Computed values

1. CuNiAlB2 [Cmmm], periodic 2/2 multilayer: PET-OMat-S (machine-learned potential) formation energy 0.01 eV per atom
2. IrCo4 [I4/m]: r²SCAN density of states within about 0.4 eV of the Fermi level 0.881 states/eV per atom, spin polarisation near the Fermi level -60.67 %, largest spin moment on one atom 1.906 μB
3. MgSnSbAs [Cc]: r²SCAN mean electron effective mass 0.07 electron masses
4. RbCu2Cl2I [P21/m]: r²SCAN formation energy -1.07 eV per atom
5. Al2SbAs [P-421m], 2 + 2 superlattice: PBEsol longitudinal speed of sound in a polycrystal 4.689 km/s, transverse speed of sound in a polycrystal 2.324 km/s, elastic Debye temperature 258.3 K
6. ZnSnTe2 [R-3m], periodic 1/1 multilayer: LDA density of states within about 0.4 eV of the Fermi level 0.307 states/eV per atom
7. MgAuB4 [P6/mmm], 1 + 1 superlattice: r²SCAN (remark: doubtful) lattice constant c 7.286 Å, mean distance from Au to its 12 nearest neighbours 2.646 Å
8. Cs2MnCdBr6 [P-6m2], periodic 2/2 multilayer: HSE06 (remark: not the ground state) largest spin moment on one atom 4.662 μB
9. WPd2Cd [R-3m]: r²SCAN volume 16.1 Å³ per atom
10. AlGa [C2/m], periodic 4/4 multilayer: r2SCAN+D3(BJ) density of states within about 0.4 eV of the Fermi level 0.339 states/eV per atom
11. Ru2Co2Cu2AlGa [P4mm], 1 + 1 superlattice: HSE06 density of states within about 0.4 eV of the Fermi level 0.367 states/eV per atom, spin polarisation near the Fermi level -38.74 %, largest spin moment on one atom 1.877 μB
12. AlB2-type LuB2 [P6/mmm]: HSE12s volume 11.2 Å³ per atom [measured: volume 11.26 Å³/atom (diffraction)]
13. TaRhCuPt3 [R3m]: HSE06 calculated band gap 0.00 eV
14. NdPt2Si2 [I4/mmm]: LDA net magnetic moment 0.68 μB per atom
15. Zr2Sc2Co3Ga [P4mm], periodic 2/2 multilayer: PBEsol+SOC density of states within about 0.4 eV of the Fermi level 0.682 states/eV per atom, largest spin moment on one atom 0.840 μB, largest orbital moment on one atom, in size 0.041 μB
16. Lu2SbBi [R-3m]: AM05 density of states within about 0.4 eV of the Fermi level 0.174 states/eV per atom
17. PdAg2Se [Cmcm]: SCAN+rVV10 density of states within about 0.4 eV of the Fermi level 0.151 states/eV per atom
18. Mn [P6/mmm]: OFR2 density of states within about 0.4 eV of the Fermi level 1.197 states/eV per atom
19. TbYCuInC [Pmm2], 2 + 2 superlattice: PBEsol volume 19.0 Å³ per atom
20. CdCoNiIn [F-43m]: HISS (remark: not the ground state) density of states within about 0.4 eV of the Fermi level 0.256 states/eV per atom, spin polarisation near the Fermi level -5.43 %, largest spin moment on one atom 1.907 μB
21. CsRbKCu3AsP [R3m], periodic 2/2 multilayer: HSE06 volume 28.1 Å³ per atom
22. ZnCd5S2Te4 [P3m1]: CAM-B3LYP calculated band gap 3.49 eV
23. InBiTe2 [R-3m]: BLYP bulk modulus 21 GPa
24. HfZrTeSe [Pm], periodic 2/2 multilayer: PBEsol volume 21.6 Å³ per atom
25. Mg2Ga2S5, sheet, untwisted bilayer, S over a subsurface S site of the other layer: HSE06+D3 ionization potential 6.10 eV
26. Rb2K2ZnCdPbSn [Cm], 1 + 1 superlattice: r²SCAN mean electron effective mass 0.69 electron masses
27. TiWCoCu [Pm]: BEEF-vdW density of states within about 0.4 eV of the Fermi level 0.793 states/eV per atom, spin polarisation near the Fermi level -5.24 %
28. Ta2Rh2CuAu [P4mm], 2 + 2 superlattice: PBEsol density of states within about 0.4 eV of the Fermi level 0.613 states/eV per atom
29. Mo2AlN [P-6m2]: PBEsol volume 12.6 Å³ per atom
30. ZrTiS2 [Pmma], periodic 1/1 multilayer: r²SCAN mean distance from Zr to its 6 nearest neighbours 2.603 Å
31. MgSnSi2O6, sheet, two monolayers in the same orientation, tin above magnesium: r2SCAN+D3(BJ) (remark: doubtful) electron affinity 0.58 eV
32. In2O, sheet: HSE06 calculated band gap 0.00 eV